Calculated properties

## Mg3SeTe2 in Cc, Ag substituting for Mg (site 1 of 3), 1 in 18
PBE0 results
computed widest gap near the Fermi level: 2.287 eV
computed gap between filled and empty levels: 1.162 eV
net spin moment of the cell: 1 μB
largest spin moment on one atom: 0.259 μB

## Rb2Cd2OSe2 in No. 12
HSE06 results
computed widest gap near the Fermi level: 2.384 eV
computed gap between filled and empty levels: 2.384 eV

## ZnTe in No. 216, S replacing Te, 12.5% S doping
HSE06 results
computed widest gap near the Fermi level: 1.622 eV
computed gap between filled and empty levels: 1.622 eV
experiment: undoped ZnTe (F-43m): band gap 2.2 eV (approximate)

## CuGaCr4S8 in F-43m, neutral Cr interstitial, 28-atom cell
Hartree-Fock results
remark: not the ground state; doubtful
computed widest gap near the Fermi level: 4.958 eV
computed gap between filled and empty levels: 4.958 eV

## BaSiP2O8 in No. 12, Ge replacing Si, 1-in-4 replacement
r2SCAN+rVV10 results
computed widest gap near the Fermi level: 5.772 eV
computed gap between filled and empty levels: 5.772 eV

## Cs2TeI6 in No. 225
DD-RSH-CAM results
computed widest gap near the Fermi level: 2.697 eV
computed gap between filled and empty levels: 2.697 eV
experiment: optical gap 1.59 eV (approximate, UV-visible diffuse reflectance)

## HfSn4Se10 in No. 164, As replacing Se (site 3 of 5), 1-in-30 replacement
HSE06+D3(BJ) results
remark: doubtful
computed widest gap near the Fermi level: 0.764 eV

## CsYIn2Br6 in No. 146
DD-r2SCANH results
computed widest gap near the Fermi level: 4.971 eV
computed gap between filled and empty levels: 4.971 eV

## Zn2TiO4 in No. 227, Al replacing Zn, 1-in-8 replacement
HSE06 results
remark: doubtful: the run may have ended in a false, metastable or unconverged electronic or spin state
computed widest gap near the Fermi level: 2.504 eV
largest spin moment on one atom: 0.332 μB
experiment: undoped Zn2TiO4 (cubic inverse spinel, Fd-3m): optical gap 3.44 eV (direct Tauc plot, phase assigned within multiphase powder, diffuse reflectance Tauc plot)

## BiSbSe2Te in No. 2, I replacing Se (next to 2 Bi and 1 Sb), 1-in-12 replacement
LDA results
computed widest gap near the Fermi level: 0.530 eV
computed gap between filled and empty levels: 0.000 eV
experiment: undoped BiSbSe2Te (alloy, R-3m): band gap 0.16 eV (300 K, onset of infrared transmittance)

## Rb2GeCl4Br2 in No. 139
WC results
computed widest gap near the Fermi level: 2.547 eV
computed gap between filled and empty levels: 1.377 eV

## SrHI in No. 129
HSE06+D3 results
computed widest gap near the Fermi level: 4.342 eV
computed gap between filled and empty levels: 4.342 eV